Simulation summary

PdRu3GeSi3 (space group Pm) was studied in DFT-PBEsol, where its volume equals 13.8 Å³ per atom.
Within DFT (LDA), PdPtSeTe (space group Pmm2) is found to have a volume of 23.4 Å³ per atom.
NbWGe2Si2 (space group Cm) (+2% biaxial strain parallel to (001)) was studied in SevenNet-l3i5 (machine-learned potential), where its volume equals 15.2 Å³ per atom.
PbSiGe2 (space group P-4m2) (-1% biaxial strain parallel to (001)) was studied in DFT-PBEsol, where its volume equals 25.6 Å³ per atom.
TiMo4Cr3N8 (space group P3m1) (-4.5% biaxial strain parallel to (0001)) was studied in DFT (r2SCAN), where its volume equals 8.7 Å³ per atom.
WPtS4 (space group P2/m) was studied in rVV10, where its volume equals 19.7 Å³ per atom.
Within DFT-PBEsol, NiSi2 (space group Fm-3m) (at 1.5 gigapascals) is found to have a volume of 13.0 Å³ per atom. Experimentally, NiSi2 (Fm-3m) at ambient pressure has a volume of 13.17 Å³/atom (diffraction).
La2AlLuO6 (space group Pm) (-0.8% biaxial strain parallel to (001)) was studied in DFT-PBE, where its volume equals 16.8 Å³ per atom.